Calculations on the (100) surface of Zn6SeTe5 in C2 (19.1 Å film) with PW91 yield a theoretical band-gap energy of 1.5 eV.
With PBE, we obtain for the (10-10) face of hexagonal ZnTe in P63mc, No. 186 (15.1 Å thick) a theoretical band-gap energy of 1.5 eV. As measured, ZnTe (P63mc) has a band gap of 2.3 eV (nanostructure, micro-photoluminescence of single nanowires at room temperature).
Calculations on ZnSiN2 in R3m, No. 160 with HSE06@PBE yield a theoretical band-gap energy of 2.2 eV.
With HSE06, we obtain for LaNbO4 in P2/c a theoretical band-gap energy of 4.9 eV. Experimentally, LaNbO4 (monoclinic fergusonite, C2/c) has a band gap of 4.35 eV (powder, UV-vis diffuse reflectance).
Calculations on TaSi2 in I4/mmm with PBE yield a theoretical band-gap energy of 0.0 eV. Experimentally, TaSi2 (P6222) has a band gap of 0 eV (a metal, no gap).
Calculations on a slab cut parallel to the (100) plane of HfO2 (ca. 10 Å thick, outermost oxygen exchanged for sulfur) with PBEsol yield a theoretical band-gap energy of 1.5 eV.
With r2SCAN+SOC, we obtain for a slab cut parallel to the (10-10) plane of GeTe (roughly 7 angstroms thick) a theoretical band-gap energy of 0.2 eV.
Calculations on ScZn3 in P63/mmc, No. 194 with PBE yield a theoretical band-gap energy of 0.0 eV.
With HSE06, we obtain for a (100) film of MgZn2Te3 (about 11 Å thick ({110} on the underlying cubic axes), with Se for the outermost Te) a theoretical band-gap energy of 2.5 eV.
Calculations on a sheet of Al2TeSe in R3m (4 layers) with r2SCAN+rVV10 yield a theoretical band-gap energy of 1.3 eV.
With PBE, we obtain for the (10-11) surface of Mo2N in R-3m (7.3 Å film) a theoretical band-gap energy of 0.0 eV. When bulk Mo2N (phase not stated) is measured, the band gap is 0 eV (a metal, no gap).
Calculations on the (11-20) surface of GaBP2 in P3m1 (5.2 Å film) with PBEsol (remark: doubtful: the gap is so narrow that the bands may be crossed or inverted) yield a theoretical band-gap energy of 0.0 eV.
With HSE06, we obtain for the (110) surface of gamma-CuBr in F-43m (4.0 Å film) a theoretical band-gap energy of 3.0 eV. Experiment gives bulk CuBr (cubic, F-43m) a band gap of 2.94 eV (293 K).
Calculations on the (111) face of vacancy-ordered double perovskite Cs2SnCl6 (6.2 Å thick) with PBEsol+D3(BJ) yield a theoretical band-gap energy of 3.0 eV. In the lab, bulk Cs2SnCl6 (Fm-3m) shows an optical gap of 4.53 eV (powder, diffuse reflectance).
With HSEsol, we obtain for an ultrathin sheet of TiSnS2Te2 a theoretical band-gap energy of 0.0 eV.
With LDA, we obtain for the (110) face of c-BP (12.8 Å thick) a theoretical band-gap energy of 0.3 eV. Experimentally, bulk BP (zincblende, F-43m) has a band gap of 2.1 eV (300 K).
With PBE+D3(BJ), we obtain for In3Ga2P3As2 in Cm, No. 8 a theoretical band-gap energy of 0.2 eV.
Calculations on the (11-20) face of TiAl in P-6m2, No. 187 (10.0 Å thick) with PBE yield a theoretical band-gap energy of 0.0 eV. In the lab, bulk TiAl (phase not stated) shows a band gap of 0 eV (metallic, no gap).
With HSE06@PBE, we obtain for a sheet of BiSbSTe2 a theoretical band-gap energy of 1.3 eV.
Calculations on the (0001) face of LiAg2 in P-3m1, No. 164 (20.6 Å thick) with PBE yield a theoretical band-gap energy of 0.0 eV.
Calculations on an ultrathin sheet of Ge2SSe in Pmc21, No. 26 (4-layer stack) with rev-vdW-DF2 yield a theoretical band-gap energy of 0.8 eV. In the lab, bulk Ge2SSe (alloy, Pnma) shows a band gap of 1.28 eV (optical absorption).
With PBE, we obtain for the (010) face of SnGeN2 in Ima2, No. 46 (3.9 Å thick) a theoretical band-gap energy of 1.0 eV.
Calculations on the (010) face of TaNbO5 in P21/m, No. 11 (7.7 Å thick) with PBEsol yield a theoretical band-gap energy of 2.4 eV.
Calculations on SOD-MgO with revTPSS yield a theoretical band-gap energy of 3.0 eV. In the lab, MgO (Fm-3m) shows a band gap of 7.8 eV.